Simulation summary

According to EAM (force field), L11 NiCu (space group R-3m) has a volume of 11.3 Å³ per atom.
At the HSE06@PBE level, BaSrZr2O6 (space group Pmm2) shows a computed smallest direct gap of 5.451 eV.
According to r2SCAN, SnSi3C4 (space group P-43m) (+1.6% uniaxial strain along [111]) has a lowest optical phonon at the zone centre (negative if imaginary) of 227.0 cm⁻¹, a mean electronic relative permittivity of 7.386 and a long-wavelength refractive index (mean over directions) of 2.718.
At the SCAN level, HfVO4 (space group Cmmm) shows a largest spin moment on one atom of 0.998 μB.
At the MACE-MPA-0 (machine-learned potential) level, Pt2NiCd (space group C2/m) (-0.5% biaxial strain in the (010) plane) shows a volume of 15.4 Å³ per atom.
At the PBEsol level, YB3O6 (space group Ibam) (+2.4% biaxial strain in the (100) plane, other dimensions held) shows a hole mass (harmonic mean over directions) of 2.260 m_e, an energy relative to the unstrained cell of 14.66 meV/atom and a mean in-plane stress, positive in tension of 9.447 GPa.
According to HSE06@PBE, SrMgHfZrO6 (space group Pmm2) has a computed smallest direct gap of 4.856 eV.
According to PBE, V2S5 (space group Cmmm) (at 0.5 GPa) has a lattice constant a of 4.607 Å, a lattice constant b of 14.72 Å, a lattice constant c of 4.505 Å, a density of 2.851 g/cm³, a mean distance to the nearest neighbour of 2.264 Å and a shortest distance from S to its first shell of neighbours of 2.205 Å. Experiment gives V2S5 (phase not stated) at ambient pressure a density of 3 g/cm³ (specific gravity).
According to PET-OMat-S (machine-learned potential), As3N5 (space group Imm2) has a formation energy of 0.70 eV per atom.
According to PBE, Fe2Ni (space group I4/mmm) (started as I4/mmm) has a lattice constant a of 2.502 Å, a lattice constant c of 11.04 Å, a density of 8.194 g/cm³, a mean distance to the nearest neighbour of 2.502 Å and a shortest distance from Ni to another atom of 2.502 Å.
According to PBEsol, rock salt YS (space group Fm-3m) has a density of 4.939 g/cm³, a mean distance to the nearest neighbour of 2.730 Å, a lattice constant a of 5.459 Å and a mean distance from the Y site to its 6 nearest neighbours of 2.730 Å. When it is measured, the density is 4.95 g/cm³ and a = 5.5 Å (NaCl structure).
At the PBEsol level, Pb2ScNbO6 (space group Pmm2) shows a formation energy of -2.38 eV per atom.
According to PET-OMAD-S+D3(BJ) (machine-learned potential), InAl2GaPAs3 (space group Pm) (+1% biaxial strain in the (001) plane) has a volume of 23.0 Å³ per atom.
According to PBEsol, Y2O3 (space group Pbcn) has a density of 5.423 g/cm³, a mean distance to the nearest neighbour of 2.223 Å, a lattice constant a of 8.272 Å, a lattice constant b of 5.729 Å, a lattice constant c of 5.836 Å and a mean distance from the Y site to its 6 nearest neighbours of 2.282 Å. When Y2O3 (Ia-3) is measured, the density is 5.01 g/cm³ (298 K).
According to CHGNet 0.3.0+D3(BJ) (machine-learned potential), Ta2O5 (space group Pmmn) (+2% biaxial strain in the (100) plane) has a volume of 14.3 Å³ per atom. In experiments on unstrained Ta2O5 (Pmmm), the volume is 12.73 Å³/atom (diffraction).
According to PBEsol, PtNiCu2Al4 (space group Pmmm) has a formation energy of -0.53 eV per atom.
According to SevenNet-l3i5 (machine-learned potential), WMoAl10 (space group P312) has a shear modulus (Hill average) of 34.10 GPa, a Young's modulus (Hill average) of 94.05 GPa, an elastic constant C11 of 169.7 GPa, an elastic constant C12 of 114.0 GPa, an elastic constant C13 of 101.2 GPa and an elastic constant C33 of 194.6 GPa.
At the GLLB-SC level, AlB2N3 (space group Cmc2_1) shows a mean electron effective mass of 0.88 electron masses.
According to LDA, ferroelectric LiTaO3 (space group R3c) (+2.4% biaxial strain in the (11-20) plane) has a volume of 10.5 Å³ per atom. In experiments on unstrained LiTaO3 (R3c), the volume is 10.57 Å³/atom (293 K, diffraction).
At the r2SCAN level, Ag3Cu3Sn2 (space group Pmm2) (+1% biaxial strain in the (001) plane) shows a density of states within about 0.2 eV of the Fermi level of 0.254 states/eV per atom and a mean in-plane stress, positive in tension of 1.030 GPa.
According to vdW-DF-cx, LiLaPbP2 (space group Pmmm) (-2.25% biaxial strain in the (001) plane, other dimensions held) has a density of states within about 0.2 eV of the Fermi level of 0.278 states/eV per atom and a mean in-plane stress, positive in tension of -4.172 GPa.
According to PBEsol, TiNb3 (space group P2/m) (on the lattice of HfNb3) has a mean distance to the nearest neighbour of 2.841 Å and a mean distance from the Ti site to its 14 nearest neighbours of 3.065 Å.
At the PW91 level, CoSbS (space group P2_13) (-2.4% biaxial strain in the (001) plane) shows an energy relative to the unstrained cell of 18.69 meV/atom and a mean in-plane stress, positive in tension of -7.734 GPa.
According to PBEsol, ZnGaAlO4 (space group Imma) (-2.4% biaxial strain in the (001) plane) has a volume of 9.7 Å³ per atom.
At the TPSS level, PtNiAl3 (space group P3m1) (at 16 GPa) shows a volume of 13.6 Å³ per atom.
According to WC, Hg2SSe (space group P3m1) (-2% biaxial strain in the (0001) plane) has a volume of 27.3 Å³ per atom.
According to r2SCAN+D3(BJ), InTe (space group R3m) (remark: doubtful: it includes the strain energy of another functional's geometry) has an energy relative to the C2/m structure of -44.01 meV/atom.
At the HSE06@PBE level, Li2TaNbO6 (space group R-3) (+2% biaxial strain in the (0001) plane, other dimensions held) shows a computed band gap of 4.60 eV.
At the PBEsol level, Ga2PAs (space group Cm) (-2% biaxial strain in the (100) plane) shows a volume of 20.7 Å³ per atom.
At the PBE level, CdCuW2O8 (space group P2) shows a volume of 12.3 Å³ per atom.
At the TASK level, Zr3Se2S4 (space group P-1) (+1% biaxial strain in the (001) plane, other dimensions held) (remark: doubtful) shows a mean electron effective mass of 0.70 electron masses.
At the PBE level, Cs2PbO3 (space group Cmc2_1) (+2% uniaxial strain along [001]) shows an energy relative to the unstrained cell of 2.000 meV/atom and a uniaxial stress, positive in tension of 1.435 GPa.